Calculated properties

We ran r2SCAN meta-GGA on La₂FeAlO₆ [I4/m] (remark: not the ground state) and found that its volume is 11.5 Å³/atom.
We ran PBEsol+D3(BJ) on ordered In₀.₆Al₀.₄N [I-4m2] and found that its volume is 13.0 Å³/atom.
We ran AM05 on NaScS₂ [R3m] and found that its volume is 20.1 Å³/atom.
When ZrSiO₄ [P6₃mc] is calculated with r2SCAN meta-GGA, the volume is 23.4 Å³/atom. Experiment gives ZrSiO4 (I41/amd) a volume of 10.99 Å³/atom (diffraction).
We ran r2SCAN meta-GGA on Al₃NPAs [P3m1] (under an applied pressure of 16 GPa) and found that its volume is 15.5 Å³/atom.
We ran DFT (PBEsol) on ordered ZrTa₀.₅Nb₂.₅O₆ [P1] and found that its volume is 13.8 Å³/atom.
When RbLi2SbBr6 [R-3] (+0.8% biaxial strain in the (0001) plane) is calculated with PET-MAD-S 1.6 (machine-learned potential), the volume is 34.7 Å³/atom.
When RbKPdBr₄ [Pmmm] (under an applied pressure of 1.5 GPa) is calculated with r2SCAN meta-GGA, the volume is 32.6 Å³/atom.
We ran AM05 on Ir₄Ru [I4/m] and found that its volume is 13.8 Å³/atom.
We ran DFT (PBEsol) on PtNi [R-3m] (+0.5% (11-20) biaxial strain) and found that its volume is 13.1 Å³/atom.
We ran Hartree-Fock+SOC on Ti₃N₂O₃ [Cmcm] and found that its volume is 11.4 Å³/atom.
We ran BEEF-vdW on Ba₂CdB₂O₆ [C2/m] and found that its volume is 14.3 Å³/atom.
We ran DFT (PBEsol) on ordered GaAs₀.₈Sb₀.₂ [Imm2] and found that its volume is 23.8 Å³/atom.
We ran r2SCAN meta-GGA on MgCu₄S₃Te₂ [R3m] and found that its volume is 21.2 Å³/atom.
We ran DFT-LDA on kotulskite (PdTe) [P63/mmc] and found that its volume is 20.4 Å³/atom. When it is measured, the volume is 21.17 Å³/atom (diffraction).
When Nb3Rh [Pm-3n] is calculated with AM05, the volume is 16.8 Å³/atom. Measurements on it find a volume of 16.73 Å³/atom (diffraction).
We ran SevenNet-0 (machine-learned potential) on Ir₃Rh [P4/mmm] and found that its volume is 14.5 Å³/atom.
We ran DFT (PBEsol) on K₂NbF₄ [I4/mmm] and found that its volume is 17.1 Å³/atom.
When AlB₃N₃P [Cm] is calculated with PET-OMat-S (machine-learned potential), the volume is 10.0 Å³/atom.
When In2CCl2 [P-3m1] is calculated with HSE06 hybrid DFT, the volume is 21.4 Å³/atom.
We ran DFT (PBEsol) on AuAg₃ [Fmmm] and found that its volume is 16.7 Å³/atom.
When ordered Mg₀.₅Zn₀.₅PtO₃ [R3] is calculated with MACE-MPA-0+D3(BJ) (machine-learned potential), the volume is 10.7 Å³/atom.
When VW [Cmmm] is calculated with DFT (PBEsol), the volume is 14.3 Å³/atom.
We ran r2SCAN meta-GGA on Sc₂NbAlC [P4/mmm] and found that its volume is 17.1 Å³/atom.
When ordered Ga₀.₇₅Al₀.₂₅P₀.₂₅Sb₀.₇₅ [Amm2] is calculated with r2SCAN meta-GGA, the volume is 26.8 Å³/atom.
When Ba₂SbZnN [P4/mmm] is calculated with DFT-LDA, the volume is 26.9 Å³/atom.
When MgIn2SnO6 [R3] (+0.5% uniaxial strain along [1-100]) is calculated with PET-OMAD-S+D3(BJ) (machine-learned potential), the volume is 11.8 Å³/atom.
We ran vdW-DF2 on half-Heusler ZrRuSb and found that its volume is 22.9 Å³/atom.
We ran DFT-LDA on MgMo₂O₄ [Fd-3m] (under an applied pressure of 12 GPa) and found that its volume is 10.3 Å³/atom.
We ran DFT (PBEsol) on C16 Zr2Ni [I4/mcm] (+2.25% uniaxial strain along [110]) and found that its volume is 17.7 Å³/atom. Experimentally, unstrained Zr2Ni (I4/mcm) has a volume of 18.32 Å³/atom (diffraction).
When CrB-type YSi [Cmcm] (-1.5% (100) biaxial strain) is calculated with HSE06 hybrid DFT, the volume is 21.1 Å³/atom.
We ran PET-OMat-S+D3(BJ) (machine-learned potential) on Mg₅ZnTe₃Se₃ [R3] and found that its volume is 28.6 Å³/atom.